Computed values

Within r²SCAN+D3(BJ)-ATM, C₂N₂S [Pbca] is found to have a volume of 17.1 Å³ per atom. Measurements on it find a volume of 18.88 Å³/atom (diffraction). Within MS2, WNi₂Ga [P4/mmm] is found to have a volume of 12.2 Å³ per atom. Within PBEsol, Ta₂Cr₃C₂N₃ [P3m1] (biaxially strained by -1.5% in the (0001) plane) is found to have a volume of 9.0 Å³ per atom. Within PBEsol, MgSc₃O [Pm3̄m] is found to have a volume of 17.5 Å³ per atom.